ThHf4N6 (Cmcm) | DFT (r2SCAN) | energy of formation: -1.92 eV/atom
NaLuS2 (R-3m, rhombohedral) | DFT (r2SCAN) | volume: 21.6 Å³/atom; vs observed: volume 21.49 Å³/atom (293 K, diffraction)